When MgZnSSe (R3m) (at 1 GPa) is calculated with r2SCAN, the static dielectric constant κ is 7.8.
We ran PBEsol on La₄N₂O₃ (C2/m) and found that its static dielectric constant κ is 30.1.
When post-perovskite CaSnO₃ (ε_[100] = +1%, uniaxial) is calculated with r²SCAN+D3(BJ)-ATM, the static dielectric constant κ is 12.5. Experiment gives unstrained CaSnO3 (Pnma) a static permittivity of 14 (ceramic).
We ran PBEsol on Y₂S₃ (C2/c) and found that its static dielectric constant κ is 16.8.
We ran r2SCAN on B3 AlP (+3% shear deformation between [110] and [001]) and found that its static dielectric constant κ is 9.5. In the lab, unstrained AlP (F-43m) shows a static permittivity of 9.8 (compilation).
When Cd₂ZrO₄ (Pbam) is calculated with PBEsol, the static dielectric constant κ is 32.7.
We ran PBEsol on CsAuZnTe₂ (Cmme) and found that its static dielectric constant κ is 12.8.
We ran PBEsol on Zn2PN3 (Cmc21) (+1% uniaxial strain along [100]) and found that its static dielectric constant κ is 11.0.